{"compound": "hexagonal VMoS2Se2", "space_group": "P-6m2", "system": "-0.75% biaxial strain in the (0001) plane", "method": "PBE+D3(BJ)", "strain along the (0001) plane normal [%]": 0.368}
{"compound": "orthorhombic AgNbZrLi", "space_group": "Pmm2", "method": "LDA", "volume per atom [Å^3/atom]": 17.0}
{"compound": "trigonal PtCoFe", "space_group": "P3m1", "method": "PBEsol", "crystallographic density Dx [g/cm^3]": 13.63, "mean nearest-neighbour distance [Å]": 2.489, "lattice parameter a [Å]": 2.652, "cell length c [Å]": 6.199, "Pt-site bond length averaged over the 12 nearest neighbours [Å]": 2.653}
{"compound": "orthorhombic Au2Na4CTe", "space_group": "Amm2", "system": "on the lattice of Na4Au2CSe", "method": "PBEsol", "remark": "doubtful", "average DOS within approximately ±0.2 eV of the Fermi level [states/eV per atom]": 0.054}
{"compound": "trigonal ScInCu2O4", "space_group": "P-31m", "method": "HSE06", "calculated E_gap [eV]": 2.53}
{"compound": "InB3N4", "space_group": "Imm2", "system": "at 3 GPa", "method": "mBJ", "remark": "doubtful", "mh* (harmonic average over directions) [m₀]": 0.749}
{"compound": "hexagonal MoTi2NbS8", "space_group": "P-6m2", "system": "+0.8% uniaxial strain along [11-20]", "method": "PBE+D3(BJ)", "average DOS within approximately ±0.4 eV of the Fermi level [states/eV per atom]": 0.406, "strain energy per atom [meV per atom]": 0.490, "axial stress under uniaxial loading (tensile positive) [GPa]": 1.239}
{"compound": "TiMo2", "space_group": "Fmmm", "system": "+1% uniaxial strain along [010]", "method": "PET-OMAD-S (machine-learned potential)", "volume per atom [Å^3/atom]": 15.4}
{"compound": "gamma′-GaNi3", "method": "SevenNet-0 (machine-learned potential)", "frequency of the lowest Γ-point optical mode (negative values denote imaginary frequencies) [cm⁻¹]": 146.7}
{"compound": "rhombohedral AlYS3", "space_group": "R-3c", "system": "at 2.5 GPa", "method": "r2SCAN", "crystallographic density Dx [g/cm^3]": 3.720, "mean nearest-neighbour distance [Å]": 2.428, "shortest Al–X distance (X any atom) [Å]": 2.372}
{"compound": "NaCl-type lithium iodide", "method": "r2SCAN", "isotropic Poisson ratio (VRH)": 0.229, "aggregate compressional wave velocity VP [km/s]": 3.137, "transverse elastic wave velocity in the polycrystal [km/s]": 1.861, "θD from elastic constants [K]": 203.5, "observed": "Poisson's ratio = 0.261 (rock salt, single crystal, 295 K, Hill average of single-crystal constants, ultrasonic pulse), longitudinal speed of sound = 2.846 km/s (isotropic speed), transverse speed of sound = 1.608 km/s (isotropic speed), Debye temperature = 177 K (NaCl structure, 298 K, from elastic constants, from room-temperature elastic constants)"}
{"compound": "orthorhombic ordered W0.25Mo0.75Te2", "space_group": "Imm2", "method": "r2SCAN", "remark": "doubtful: it includes the strain energy of another functional's geometry", "heat of formation [eV/atom]": -0.23}
{"compound": "Ta4Ti3C7", "space_group": "Cm", "system": "-3% biaxial strain in the (001) plane", "method": "PBEsol", "longest C–neighbour distance in the first coordination sphere [Å]": 2.219, "strain along the (001) plane normal [%]": 1.878}
{"compound": "trigonal HfNi5La3O14", "space_group": "P321", "method": "PBE+U", "total magnetic moment per atom [μ_B/atom]": 0.13}
{"compound": "monoclinic Al5GaP5As", "space_group": "Cm", "method": "PBE", "volume per atom [Å^3/atom]": 21.3}
{"compound": "BaCdAsF", "space_group": "P4/nmm", "method": "vdW-DF-cx", "heat of formation [eV/atom]": -2.04}
{"compound": "HfSnO4", "space_group": "P4/mmm", "system": "on the lattice of HfTiO4", "method": "r2SCAN", "mean nearest-neighbour distance [Å]": 2.133, "Sn-site bond length averaged over the 8 nearest neighbours [Å]": 2.134}
{"compound": "GaInSb2", "space_group": "Ima2", "method": "PBE+D3", "energy relative to the ordered P-4m2 structure [meV per atom]": 3.001}
{"compound": "NaLiVO2", "space_group": "Cm", "system": "+1.5% uniaxial strain along [010]", "method": "PBE", "longest Li–neighbour distance in the first coordination sphere [Å]": 1.994, "average transverse strain [%]": -0.215}
{"compound": "trigonal BiSb5Te6", "space_group": "P3m1", "system": "+1% uniaxial strain along [11-20]", "method": "PET-OMAD-S+D3(BJ) (machine-learned potential)", "strain energy per atom [meV per atom]": 0.232, "axial stress under uniaxial loading (tensile positive) [GPa]": 0.245}
{"compound": "monoclinic NiLi2F5", "space_group": "C2/c", "method": "PBE+U", "total magnetic moment per atom [μ_B/atom]": 0.00}
{"compound": "monoclinic Al2GaSc3N6", "space_group": "Cm", "system": "+3.38% shear strain between [100] and [001]", "method": "PBEsol", "mh* (harmonic average over directions) [m₀]": 1.576, "strain energy per atom [meV per atom]": 4.472, "tangential stress [GPa]": 3.480}
{"compound": "β-brass (CuZn)", "space_group": "Pm-3m", "system": "at 7.5 GPa", "method": "PBE", "calculated E_gap [eV]": 0.00, "observed": "CuZn (Pm-3m) at ambient pressure: band gap = 0 eV (metallic, no gap)"}
{"compound": "rhombohedral manganese metagermanate (MnGeO3)", "space_group": "R3c", "method": "PET-OMat-S (machine-learned potential)", "remark": "not the ground state", "modulus of rigidity (Hill average) [GPa]": 90.10, "aggregate Young's modulus Y (VRH) [GPa]": 228.8, "second-order elastic constant C11 [GPa]": 328.9, "second-order elastic constant C12 [GPa]": 138.8, "second-order elastic constant C13 [GPa]": 82.09, "second-order elastic constant C33 [GPa]": 253.4}
{"compound": "cubic SnHf", "space_group": "P213", "method": "PBEsol", "heat of formation [eV/atom]": -0.36}
{"compound": "trigonal Zr2NbO6", "space_group": "P-3m1", "method": "rSCAN", "volume per atom [Å^3/atom]": 10.7}
{"compound": "orthorhombic Zr2InTlO6", "space_group": "Amm2", "method": "PBEsol", "volume per atom [Å^3/atom]": 19.9}
{"compound": "SiGe3", "space_group": "P3m1", "system": "+1.5% biaxial strain in the (0001) plane, other dimensions held", "method": "LDA", "remark": "doubtful: the gap is so narrow that the bands may be crossed or inverted", "calculated E_gap [eV]": 0.04}
{"compound": "orthorhombic Al8IrCoRh2Ru4", "space_group": "Cmmm", "method": "SevenNet-l3i5 (machine-learned potential)", "frequency of the lowest Γ-point optical mode (negative values denote imaginary frequencies) [cm⁻¹]": 86.33}
{"compound": "PbGa2GeI2", "system": "sheet", "method": "PBEsol", "remark": "doubtful", "workfunction [eV]": 4.80}
{"compound": "Rb2K3Cl5", "space_group": "C2/m", "system": "+2% biaxial strain in the (001) plane", "method": "SevenNet-0+D3(BJ) (machine-learned potential)", "strain energy per atom [meV per atom]": 2.151, "average of the two in-plane principal stresses (tension taken as positive) [GPa]": 0.598}
{"compound": "monoclinic zirconium(IV) sulfide (ZrS2)", "space_group": "P21/c", "system": "+0.8% biaxial strain in the (010) plane", "method": "PBE0@PBE", "calculated E_gap [eV]": 2.27, "observed": "unstrained ZrS2 (P-3m1): band gap = 1.82 eV"}